DFT results

AM05 gives Ni2CuSn (F-43m) an electronic DOS in a window of about ±0.2 eV centered on the Fermi energy of 0.558 states/eV per atom and a Fermi-surface average of vF of 6.139 10⁵ m/s.
MACE-MPA-0 (machine-learned potential) predicts that Zn2SeTe (P3m1) (remark: without LO-TO splitting) has an ω_max(Γ) of 190 cm⁻¹.
DFT-PBE gives CsBa2AsBr2 (P-6m2) (biaxially strained by -0.75% in the (0001) plane) a volume of 42 Å3/atom.
MACE-MPA-0 (machine-learned potential) gives Pd4Ni4Ge3Si5 (Pm) an E_f of -0.5 eV/atom.
MACE-MPA-0 (machine-learned potential) predicts that 4H-elemental silver (P63/mmc) (under uniaxial strain of +1.5% in the [1-100] direction, other dimensions fixed) (remark: without LO-TO splitting) has an ω_max(Γ) of 142 cm⁻¹.
DFT-r2SCAN predicts that Pb2NiWO6 (Fm-3m) (+2% uniaxial strain along [001], other dimensions held) has a largest local magnetic moment (spin contribution) of 1.705 μ_B, an energy relative to the unstrained structure of 3.168 meV per atom and an axial stress under uniaxial loading (tensile positive) of 4.308 GPa.
DFT-PBEsol gives Co5Pd3 (Pm) (biaxially strained by -0.5% in the (100) plane) a largest Pd–ligand distance in the first coordination shell of 2.780 Å and an out-of-plane strain normal to (100) of 0.434 %.
MACE-MPA-0 (machine-learned potential) gives HfNb2N3 (P-3m1) a volume of 11 Å3/atom.
GFN1-xTB (tight binding) predicts that Ga7P2As5 (R3m) has a bulk modulus B of 60 GPa.
PBE+U gives CaFe2B2O7 (R-3c) an E_f of -2.5 eV/atom.
DFT-PBE predicts that FeNiCdZn (Pmm2) (biaxially strained by +2.4% in the (001) plane) has an electronic DOS in a window of about ±0.2 eV centered on the Fermi energy of 0.674 states/eV per atom, a Fermi-surface average of vF of 3.240 10⁵ m/s, a spin polarisation near the Fermi level of -52.17 %, a largest local magnetic moment (spin contribution) of 2.738 μ_B, an energy relative to the unstrained structure of 7.636 meV per atom and an avg. in-plane stress (+ = tension) of 3.410 GPa.
mBJ gives HgZnPI (Pmm2) (biaxially strained by +2% in the (001) plane) a conduction-band effective mass of 0.24 m_0.
DFT-PBEsol predicts that ScB3N4 (Cm) has a volume of 8 Å3/atom.
PET-MAD-S 1.6 (machine-learned potential) predicts that Na2LiSc3S6 (P2/m) (pressure: 20 GPa) has a volume of 15 Å3/atom.
DFT-r2SCAN gives GeSiO4 (C2221) (uniaxial strain ∥ [001]: +2%) a calculated band gap Eg of 4.9 eV.
DFT-PBEsol predicts that LaIr3 (R-3m) (biaxially strained by -0.8% in the (0001) plane) has an energy relative to the unstrained structure of 2.858 meV per atom and an avg. in-plane stress (+ = tension) of -3.180 GPa.
GFN1-xTB (tight binding) predicts that NbWMo2Se8 (Pmm2) (biaxially strained by -0.8% in the (010) plane) has a volume of 19 Å3/atom.
PBE+U gives NaMnNiF6 (C2/c) a net magnetization of 0.7 Bohr magnetons per atom.
PBE+U predicts that Cr2V4O13 (Fmmm) has an a of 3.793 Å, a b-axis lattice constant of 11.92 Å and a lattice constant c of 20.07 Å.
DFT (LDA) gives CoNi2RuSi4 (Pm) (at 6 GPa) an electronic DOS in a window of about ±0.2 eV centered on the Fermi energy of 0.427 states/eV per atom, a spin polarisation near the Fermi level of -14.64 % and a largest local magnetic moment (spin contribution) of 0.131 μ_B.
When InP3O9 (Cc) is measured, the volume is 13.12 Å³/atom (diffraction). DFT-r2SCAN gives InP3O9 (Cc) a volume of 13 Å3/atom.
vdW-DF-cx gives Cd2TeSe (Cm) (uniaxial strain ∥ [010]: +1.5%) a volume of 31 Å3/atom.
DFT-r2SCAN predicts that AlBP2 (P3m1) (+1% biaxial strain in the (0001) plane) has an a of 3.543 Å, a lattice constant c of 17.89 Å, a ρ of 2.555 g/cm^3, a nearest-neighbor distance averaged over all atoms of 2.107 Å, a smallest first-neighbour distance of boron of 1.983 Å and a largest B–ligand distance in the first coordination shell of 2.143 Å.
When LiBr (Fm-3m) is measured, the volume is 20.81 Å³/atom (diffraction). DFT (LDA) predicts that lithium bromide (LiBr) (Pm-3m) has a volume of 20 Å3/atom.
DFT-r2SCAN predicts that bcc magnesium metal has an electronic DOS in a window of about ±0.2 eV centered on the Fermi energy of 0.384 states/eV per atom and a ΔE relative to R-3m of 22.74 meV per atom.
WC gives rock-salt strontia (Fm-3m) (remark: doubtful: it includes the strain energy of another functional's geometry) a ΔE relative to P63/mmc of -80.50 meV per atom.
Experimentally, LiCl (Fm-3m) has a highest zone-centre phonon of 201 cm⁻¹ (film, far-infrared transmission). DFT-PBEsol predicts that rock-salt LiCl (Fm-3m) (+1.6% biaxial strain in the (110) plane) (remark: without LO-TO splitting) has an ω_max(Γ) of 203 cm⁻¹.
HSE06@PBE predicts that RbAlSiO4 (P63) (in the KAlSiO4 lattice) has a calculated direct band gap of 6.697 eV.
DFT (LDA) predicts that MgCd2S2Se (P3m1) has a calculated direct band gap of 0.977 eV.
DFT-PBEsol gives wolframite-type scandium tantalate (biaxially strained by +0.8% in the (100) plane) an energy relative to the unstrained structure of 0.835 meV per atom and an avg. in-plane stress (+ = tension) of 1.745 GPa.
DFT-PBE gives Cs4Cu6Te5 (P31m) (biaxially strained by +1.6% in the (11-20) plane) (remark: doubtful) a hole effective mass (harmonic mean over directions) of 4.445 m_0.
DFT-PBEsol predicts that PdNiAg2Sn4 (P-3m1) has an electronic DOS in a window of about ±0.2 eV centered on the Fermi energy of 0.396 states/eV per atom.